Compound, Space group, Case, Theory, Remark, Maximum zone-center phonon frequency (no LO-TO splitting) [cm^-1], experiment
CaPdAg, Imma, -, PBEsol, without LO-TO splitting, 239, -
As1 Ca2 Rh3, R-3m, (0001) in-plane biaxial strain of +0.5%, r2SCAN, without LO-TO splitting, 263, -
Cs2NaIrCl6, P-3m1, -, r2SCAN, without LO-TO splitting, 308, -
CaPd2Sn, R-3m, "+4.5% uniaxial strain along [1-100], other dimensions held", PBEsol, without LO-TO splitting, 224, -
GdSnN, P4/nmm, -, HSE06, without LO-TO splitting, 525, -
alpha-quartz GeO2, P3121, +6.75% shear strain between [1-100] and [11-20], PBEsol, without LO-TO splitting, 904, unstrained GeO2 (P3121): highest zone-centre phonon = 960 cm⁻¹ (Raman)
Cd1 O4 Rh2, Fd-3m, -, r2SCAN, without LO-TO splitting, 623, -
Mg3 O7 Zn4, R3m, (0001) in-plane biaxial strain of +3%, PBEsol, without LO-TO splitting, 619, -
Ag1 Ga1 Sr2, Fm-3m, -, PBEsol, without LO-TO splitting, 124, -
Cd1 La2 Si1, Fm-3m, -, optB88-vdW, without LO-TO splitting, 184, -
Cu2 Ni1 Sc3, Cmmm, pressurized to 8 GPa, PBEsol, without LO-TO splitting, 263, -
Fe1 V3, Pm-3n, (001) in-plane biaxial strain of -0.75%, PET-OMat-S (machine-learned potential), without LO-TO splitting, 367, -
F5 K2 Sc1, P4/mmm, -, HSE06, without LO-TO splitting, 541, -
MgSiO3, Ibam, +2.25% shear strain between [001] and [010], PBEsol, without LO-TO splitting, 1093, "unstrained MgSiO3 (R-3): highest zone-centre phonon = 802 cm⁻¹ (powder, 293 K, Raman spectroscopy)"
titanium diselenide (TiSe2), P42/mnm, -, CHGNet 0.3.0 (machine-learned potential), without LO-TO splitting, 218, -
Cs2PoI6, I4/m, +4.5% biaxial strain in the (001) plane, PBEsol, without LO-TO splitting, 139, -
Tl2HSeBr, P21/m, +1.2% biaxial strain in the (001) plane, r2SCAN, without LO-TO splitting, 2346, -
Ge1 S3 Sb1, R-3, -, LDA, without LO-TO splitting, 375, -
Ca1 Ge1, Cmcm, (001) in-plane biaxial strain of -1.5%, PBEsol, without LO-TO splitting, 231, -
Ba2 Mg1 O6 Se1, Fm-3m, -, r2SCAN, without LO-TO splitting, 670, -
Mn3 Nb2 V1, P4/mmm, "+3% biaxial strain parallel to (110), zero out-of-plane strain", HSE06, without LO-TO splitting, 335, -
Hf2 P1 Zr2, P-3m1, -, SevenNet-l3i5 (machine-learned potential), without LO-TO splitting, 364, -
Ba3La, Cmmm, on the lattice of Ba3Sr, HSE06, without LO-TO splitting, 68, -
HfAlC2, P4/mmm, -, PBEsol, without LO-TO splitting, 655, -
Ba1 Ga3 In1, I-4m2, (001) in-plane biaxial strain of +2%, HSE06, without LO-TO splitting, 201, -
Ca1 Cd1 Mg1 Si2, I-4m2, -, PET-MAD-S 1.6 (machine-learned potential), without LO-TO splitting, 415, -
Ag1 Al1 Mg2 S4, I-42m, -, PET-MAD-S 1.6 (machine-learned potential), without LO-TO splitting, 431, -
m-lanthanum niobate, -, (001) in-plane biaxial strain of +1.2%, PBEsol, without LO-TO splitting, 784, "LaNbO4 (C2/c): highest zone-centre phonon = 803 cm⁻¹ (at room temperature, by Raman spectroscopy, on a polycrystal)"
NbMo7, Im-3m, -, PBEsol, without LO-TO splitting, 281, -
Ca3 Ga1 O1, Pm-3m, -, r2SCAN, without LO-TO splitting, 306, -
Cu2CdSnS2Se2, C2, +0.75% biaxial strain in the (001) plane, PET-OMAD-S (machine-learned potential), without LO-TO splitting, 311, -
Mg3ZnSe4, R-3m, -, PET-MAD-S 1.6 (machine-learned potential), without LO-TO splitting, 336, -